Formula; Symmetry; lab value; Functional; Result
NaCuHfSe3; Pnma; NaCuHfSe3 (P21/m): band gap = 1.3 eV (powder, diffuse reflectance); HSE06 hybrid DFT; "calculated least direct gap 1.13 eV; calculated band gap with spin-orbit coupling 1.11 eV"
LiTaSiO5; Pnma; -; HSE06 hybrid DFT; calculated least direct gap 6.02 eV